Calculated properties

According to B1WC, SrSeO4 (I41/a) (-2.25% biaxial strain in the (001) plane, other dimensions held) has a calculated lowest direct band-gap energy E_dir of 5.748 eV.
According to vdW-DF3-opt2, SrAg2In (F-43m) (remark: doubtful) has an avg. Fermi velocity v_F of 5.998 10⁵ m/s.
At the PET-OMat-S (machine-learned potential) level, Ca4N2HI (R-3m) shows an E_form of -1.0 eV/atom.
According to r2SCAN, Ti3NbAl2C2 (P3m1, no. 156) has a ρ_calc of 4.661 g/cm^3, a mean nearest-neighbour distance of 2.307 angstrom, an a-axis lattice constant of 3.058 angstrom, a c-axis lattice parameter of 13.83 angstrom and an average nearest-neighbor distance at the 3-coordinate Nb site of 2.191 angstrom.
According to r2SCAN, InAl2PAs2 (Immm) (on the lattice of GaAl2PAs2) has a lowest zone-center optical phonon frequency (negative if imaginary) of 94.29 cm^-1.
According to r2SCAN, NiCo2Ga3 (P4/mmm, no. 123) has a DOS within ~0.2 eV of E_F of 0.453 states/eV per atom, a G_VRH of 71.67 GPa, a VRH Young's modulus of 191.2 GPa, a C11 of 282.7 GPa, a C12 of 126.2 GPa and a C13 of 176.1 GPa.
According to EAM (force field), TaMo2 (Cmcm, no. 63) has a B_0 of 240 GPa.
At the SevenNet-0 (machine-learned potential) level, Cs2AuCl (R-3m, no. 166) shows a volume of 48 Å3/atom.
According to LDA (VWN), MgGe2I6 (C2/m, no. 12) has a calculated lowest direct band-gap energy E_dir of 2.272 eV.
At the PET-OMat-S (machine-learned potential) level, BaCu3O4 (Cmmm) (+3% biaxial strain in the (010) plane, other dimensions held) shows a lowest zone-center optical phonon frequency (negative if imaginary) of 81.67 cm^-1.
According to PBEsol, BaAg2Al (R-3m, no. 166) (on the lattice of BaCu2Al) has a phonon-limited basal-plane resistivity at room temperature of 12.07 μΩ cm, a phonon-limited electrical resistivity ρ_c at room temperature of 52.88 μΩ cm, an electron-phonon coupling strength λ of 0.424 and an electronic MFP λ_e (T = 300 K) of 8.217 nm.
According to PET-OMat-S (machine-learned potential), NiMgGa (Amm2) has a lowest zone-center optical phonon frequency (negative if imaginary) of 75.21 cm^-1.
At the MS2 level, LaAgO (P4/nmm, no. 129) (remark: doubtful: it includes the strain energy of another functional's geometry) shows an E_form of -2.1 eV/atom.
According to HSE06, Be2SnGeP4 (I-4, no. 82) (-1.5% biaxial strain in the (001) plane) has an a-axis lattice constant of 5.205 angstrom, a c-axis lattice parameter of 10.73 angstrom, a ρ_calc of 3.805 g/cm^3, a mean nearest-neighbour distance of 2.221 angstrom, a shortest Be–neighbor distance in the first coordination shell of 2.156 angstrom and a first-shell Be bond distance (max.) of 2.178 angstrom.
As measured, unstrained AgInO2 (3-layer polytype, R-3m) has a smallest direct gap of 3.0 eV (powder, diffuse reflectance). At the PBEsol level, 3R-AgInO2 (-1% uniaxial strain along [11-20]) shows a calculated lowest direct band-gap energy E_dir of 0.997 eV.
At the PBEsol level, In2AlP2As (P3m1, no. 156) shows a calculated lowest direct band-gap energy E_dir of 0.948 eV.
At the r2SCAN level, In2Ga4P3Sb3 (P3m1, no. 156) shows a volume of 26 Å3/atom.
At the HSE06 level, AgCuIn4 (P4/mmm, no. 123) shows a B_0 of 55 GPa.
At the PBEsol level, CrB-type ScSi (Cmcm, no. 63) (at 7.5 GPa) shows a lowest zone-center optical phonon frequency (negative if imaginary) of 200.3 cm^-1.
According to r2SCAN, TiMoN2 (Amm2) has a ρ_calc of 7.291 g/cm^3, a mean nearest-neighbour distance of 2.135 angstrom, an a-axis lattice constant of 2.849 angstrom, a length of lattice vector b of 5.540 angstrom, a c-axis lattice parameter of 9.919 angstrom and an average nearest-neighbor distance at the 6-coordinate Ti site of 2.160 angstrom.
According to PBEsol, NaCuInGaTe4 (I-4) has a lowest zone-center optical phonon frequency (negative if imaginary) of 29.70 cm^-1.
At the r2SCAN level, AuGaSTe (Cc) shows a calculated lowest direct band-gap energy E_dir of 1.885 eV.
According to PBEsol, La3AgN3 (P4/mmm, no. 123) has a DOS within ~0.2 eV of E_F of 0.303 states/eV per atom, a G_VRH of 62.95 GPa, a VRH Young's modulus of 160.8 GPa, a C11 of 195.0 GPa, a C12 of 88.64 GPa and a C13 of 64.89 GPa.
According to BEEF-vdW, SrCdSi (P63/mmc, no. 194) has an E_form of -0.3 eV/atom.